Simulation summary

| Crystal | Space group | measured | Method | Computed minimum direct energy gap [eV] |
|---|---|---|---|---|
| LaScO3 | R3c | LaScO3 (Pnma): band gap = 6.0 eV (onset of optical conductivity) | GW (G0W0 from r2SCAN) | 6.388 |
| orthorhombic ordered Ga0.2Al0.8N | Immm | - | GW (G0W0 from r2SCAN) | 5.199 |